CHGNet 0.3.0 (machine-learned potential) predicts that ordered Sn₁.₅Ge₁.₅As₄ (R3̄m) (at a pressure of 2 GPa) has a V/N of 24.4 Å3/atom. GFN1-xTB (tight binding) predicts that ordered In₀.₅Ga₀.₅P (P3m1) (ε_biax = +4.5% in the (0001) plane) has a V/N of 25.7 Å3/atom. PET-OMAD-S (machine-learned potential) gives Ta₂Nb₂AsP₃ (C2) a V/N of 15.9 Å3/atom. PBEsol predicts that BiP₃Se₂Te₄ (Imm2) (at a pressure of 2 GPa) has a V/N of 23.7 Å3/atom. PBE+U gives Li₅Co₂Mn₅O₁₂ (C2) a V/N of 9.5 Å3/atom. rigid-ion Morse (force field) predicts that SrTiO₃ (Amm2) (ε_biax = -2% in the (010) plane) (remark: doubtful) has a V/N of 11.7 Å3/atom. In experiments on unstrained SrTiO3 (Pm-3m), the volume is 11.91 Å³/atom (diffraction). PBE gives Na₂Bi₂S₃Te (Cm) (+0.8% [100] uniaxial strain) a V/N of 26.8 Å3/atom. LDA gives Sn₂CSi₅ (Cmm2) (at a pressure of 4 GPa) a V/N of 19.2 Å3/atom.